wurtzite ZnTe in P6_3mc by DFT-HSE06 -> computed band gap 2.29 eV [measured: ZnTe (P63mc): band gap = 2.3 eV (nanostructure, micro-photoluminescence of single nanowires at room temperature)]
RbAlSiO4 in P63, +1.5% uniaxial strain along [11-20] by DFT-PBE -> unit-cell parameter c 8.878 Å, ρ 3.064 g cm⁻³, mean NN distance 1.863 Å, shortest O–neighbor distance in the first coordination shell 1.636 Å, longest center-to-vertex distance in the O coordination polyhedron 1.764 Å, average strain perpendicular to the loading direction -0.256 % [measured: unstrained RbAlSiO4 (Pna21): density = 3.14 g/cm³]
tetragonal Co2As in P4/nmm by DFT (LDA) -> magnetization M 0.22 μ_B/atom
CsKGe2Br6 in Pm, on the lattice of CsRbGe2Br6 by DFT-r2SCAN -> mean NN distance 2.708 Å, mean distance between the potassium site and the 10 closest atoms 3.717 Å
ε-InSe in P-6m2 by r²SCAN+D3(BJ) -> atomic volume 29.6 Å³ per atom
trigonal Al2NP in P3m1 by DFT-PBEsol (remark: doubtful) -> elastic stiffness constant C44 48.90 GPa, polycrystalline Poisson's ratio ν (Hill average) 0.350, hardness (Vickers, empirical estimate) 5.866 GPa, longitudinal sound speed in the polycrystalline material 7.832 km/s, isotropic aggregate VS 3.759 km/s, θD^el 510.9 K
trigonal BAlSb2 in P3m1 by DFT (LDA) -> density of electronic states g(E) within roughly 0.2 eV on either side of the Fermi level 0.075 states/eV per atom
BiGaO3 in R3c, -2.25% biaxial strain in the (0001) plane, other dimensions held by DFT-PBEsol -> CBM effective mass 0.56 mₑ
CdHfO3 in C2/m by SevenNet-0 (machine-learned potential) -> atomic volume 14.1 Å³ per atom
monoclinic IrPt3Si4 in Pm by DFT-PBE -> lowest zone-centre optic mode frequency (negative when imaginary) 31.63 cm^-1
Ti3C2 in R3m, +3% biaxial strain in the (0001) plane by DFT-PBE -> atomic volume 12.7 Å³ per atom
ZnCl2 in Pna21 by PBE+D3(BJ) -> computed band gap 3.99 eV
rhombohedral Mg2SnGeO6 in R3, (0001)-plane biaxial strain: +1% by rSCAN -> hole effective mass mh* harmonically averaged over directions 2.027 mₑ
rhombohedral Hf3V2N5 in R-3m, uniaxially strained by +2% along [0001] by MACE-MPA-0 (machine-learned potential) -> atomic volume 10.6 Å³ per atom
hexagonal Ni4HgGe in P-6m2 by DFT-PBE (remark: doubtful: it includes the strain energy of another functional's geometry) -> ΔEf 0.06 eV/atom
GeSi2 in Cm, at 6 GPa by DFT-PBE -> hole effective mass mh* harmonically averaged over directions 0.216 mₑ
monoclinic NiWO4 in P2/c, uniaxially strained by -1.2% along [001] by DFT-HSE06 -> magnetization M 0.33 μ_B/atom
monoclinic MnCoSb2As2 in Pm, pressure: 8 GPa by PET-OMat-S (machine-learned potential) -> atomic volume 17.0 Å³ per atom
orthorhombic FeCoPdRu in Pmmm, lattice parameters set to FeCoPdNi values by DFT-PBEsol -> magnetization M 0.89 μ_B/atom
trigonal Hg4S2SeTe in P3m1, (11-20) in-plane biaxial strain of -3%, no out-of-plane cell relaxation by Stillinger-Weber (force field) -> strain energy per atom 20.36 meV atom⁻¹, half-trace of the in-plane stress tensor (compression negative) -4.161 GPa
W3S4Se2, sheet by DFT-HSE06 -> IP 5.84 eV
hexagonal InAlSn4P2 in P-6m2 by SevenNet-0 (machine-learned potential) -> atomic volume 25.1 Å³ per atom
Cs2S3 in Cmc21 by PET-MAD-S 1.6 (machine-learned potential) (remark: without LO-TO splitting) -> highest Γ-point phonon frequency 452 cm^-1
monoclinic WGeSi in Cm, uniaxially strained by +2% along [010] by DFT-r2SCAN -> lattice parameter along the a axis 12.20 Å, cell length b 4.717 Å, unit-cell parameter c 4.599 Å, ρ 10.90 g cm⁻³, mean NN distance 2.612 Å, shortest W–neighbor distance in the first coordination shell 2.611 Å
ScAlB2N4 in Pm, -3% uniaxial strain along [001] by GW (G₀W₀@PBE) -> computed smallest valence-to-conduction band gap at the same k-point 3.527 eV
cubic Se in Pm-3m, pressure: 1 GPa by DFT (LDA) -> density of electronic states g(E) within roughly 0.2 eV on either side of the Fermi level 0.493 states/eV per atom, mean Fermi speed 16.02 10⁵ m/s
rhombohedral LaYCr2O6 in R3, pressure: 7.5 GPa by DFT-PBE -> magnetization M 0.00 μ_B/atom
tetragonal HfZrSi2O8 in I-4m2 by DFT-PBEsol -> computed band gap 4.53 eV
rhombohedral CoCu in R-3m by MACE-MPA-0 (machine-learned potential) -> atomic volume 11.4 Å³ per atom
monoclinic FeTi2O3Se in Cm by DFT-PBEsol -> atomic volume 12.2 Å³ per atom
CdHgSeTe in Pmm2 by Stillinger-Weber (force field) -> atomic volume 30.8 Å³ per atom
cubic Al4PAs3 in P-43m by optB88-vdW (remark: without LO-TO splitting) -> highest Γ-point phonon frequency 390 cm^-1